DFT results

| Compound | Space group | Case | measured | Functional | Remark | Result |
|---|---|---|---|---|---|---|
| Pt3Ni4 | #12 | - | - | GGA-PBEsol | - | magnetic moment per atom 0.53 μB per atom |
| MoReSe4 | - | freestanding sheet, +0.5% uniaxial strain along a shortest lattice vector | - | WC | - | work function φ 4.54 eV |
| Sr2Pd4As3Pb | P-4m2 | -2.25% biaxial strain in the (110) plane | - | rVV10 | doubtful | energy relative to the unstrained structure 5.921 meV per atom |
| Li2CaMgBr6 | #146 | - | - | DD-RSH-CAM | - | theoretical lowest direct band-gap energy E_dir 6.963 eV |
| Sc2Fe2Zn | #71 | - | - | PET-OMat-S (machine-learned potential) | - | minimum optical phonon frequency ω_min at the Γ point (imaginary modes negative) 127.8 cm-1 |
| SmScSi | #139 | +2.4% biaxial strain in the (100) plane | - | GGA-PBEsol | - | N(E) within ~0.2 eV of EF 3.897 states/eV per atom; spin polarisation of the electronic states near the Fermi level 90.44 %; maximum site-projected spin moment 5.478 μB; energy relative to the unstrained structure 7.697 meV per atom; mean biaxial stress (tension positive) 2.500 GPa |
| Cu4In3Sn3 | #156 | - | - | r²SCAN | - | V/N 20.1 Å³ per atom |
| Rb2VBr5 | #107 | -2.4% uniaxial strain along [001] | - | WC | - | magnetic moment per atom 0.25 μB per atom |
| ordered Sr0.5Ca0.5SnO3 | #123 | on the lattice of BaCaSn2O6 | - | evGW0@r2SCAN | - | theoretical lowest direct band-gap energy E_dir 3.663 eV |
| BaPbTi2O6 | #38 | - | - | r²SCAN | - | ΔHf -3.02 eV per atom |
| Ba4Sn2Bi5 | #10 | - | - | PET-OMat-S (machine-learned potential) | without LO-TO splitting | maximum zone-center phonon frequency (no LO-TO splitting) 129 cm-1 |
| Sc4ZrAu | P4/mmm | - | - | r²SCAN | - | ΔHf -0.25 eV per atom |
| ordered Mg0.25Cd0.25Zn0.5Te | #119 | - | - | PBEsol+U | - | N(E) within ~0.2 eV of EF 0.465 states/eV per atom |
| PbCd2ZnSe4 | P1 | - | - | SCAN | doubtful: it includes the strain energy of another functional's geometry | ΔHf -0.60 eV per atom |
| S2As2O9 | #14 | at 1.5 GPa | S2As2O9 (P21/c) at ambient pressure: volume 14.13 Å³/atom (diffraction) | rVV10 | - | V/N 13.1 Å³ per atom |
| MoCoNi2 | #123 | - | - | RPA@PBEsol | doubtful: it includes the strain energy of another functional's geometry | ΔHf 0.11 eV per atom |